First-principles data

Compound & Space group & Case & Method & Remark & Result & experimental value \\
\hline
VCu & P4/mmm & - & HSE06 & - & lowest Γ-point phonon frequency excluding acoustic modes (imaginary reported as negative) 210.7 cm-1 & - \\
Co4As3PSeS3 & R3 & - & evGW0@PBEsol & - & computed energy gap 1.39 eV & - \\
ordered Cd0.625Hg0.125Zn0.25S & P3m1 & - & PET-OMAD-S (machine-learned potential) & - & volume per atom 23.4 Å³/atom & - \\
zirconium tin hydride Zr3SnH & Pm-3m & - & BEEF-vdW & without LO-TO splitting & top zone-centre optical mode 908 cm-1 & - \\
Sb4Se3 & R-3m & - & r2SCAN+D3(BJ) & - & lowest Γ-point phonon frequency excluding acoustic modes (imaginary reported as negative) 25.83 cm-1 & - \\
W-Ru-Al compound WRu5Al4 & P4/mmm & - & SevenNet-l3i5 (machine-learned potential) & without LO-TO splitting & top zone-centre optical mode 360 cm-1 & - \\
nickel oxide & R-3m & ε_[11-20] = -2.25%, uniaxial & r2SCAN & - & volume per atom 8.9 Å³/atom & unstrained NiO (Fm-3m): volume = 9.11 Å³/atom (diffraction) \\
zirconium tetrabromide & P2/c & - & r2SCAN+rVV10 & doubtful: it includes the strain energy of another functional's geometry & ΔE_f -1.83 eV per atom & ZrBr4 (cubic, Pa-3): formation enthalpy = -760.7 kJ/mol, or -1.577 eV/atom (298 K) \\
ZnCdAt4 & P2/m & - & HSE06+D3 & - & maximum zone-centre phonon frequency ω_max of the modelled cell 135.6 cm-1; alloy formation enthalpy from the P-3m1 parent compounds CdAt2 and ZnAt2 7.241 meV atom⁻¹ & - \\
ordered Ba5Sb0.5P3.5 & C2 & - & r2SCAN+rVV10 & - & ΔE_f -1.28 eV per atom & - \\
rubidium palladium hydride Rb2PdH6 & Fm-3m & ε_[110] = +0.8%, uniaxial & LDA & - & ΔE vs. the undeformed cell 0.028 meV atom⁻¹; uniaxial stress (+ tensile, − compressive) 0.166 GPa & - \\
barium strontium gold germanide BaSrAuGe & R3m & - & optB88-vdW & - & volume per atom 37.5 Å³/atom & - \\
Mg4Mn4Sn2SiGe & Imm2 & - & SCAN & - & net magnetization 1.21 Bohr magnetons per atom & - \\
lanthanum cobalt germanide LaCo2Ge2 & I4/mmm & - & PBEsol & - & DOS within ~0.4 eV of E_F 0.865 states/eV per atom; maximum zone-centre phonon frequency ω_max of the modelled cell 288.0 cm-1 & - \\
Cs2LiSbCl6 & Fm-3m & - & PET-OMat-S+D3(BJ) (machine-learned potential) & - & volume per atom 28.7 Å³/atom & - \\
Al2NP & R3m & - & N12 & - & elastic tensor component C44 58.81 GPa; VRH Poisson's ratio 0.284; calculated Vickers hardness (empirical relation) 8.886 GPa; isotropic aggregate V_P 8.252 km s⁻¹; transverse acoustic velocity v_T in polycrystalline form 4.530 km s⁻¹; Debye temperature derived from elastic moduli 619.1 K & - \\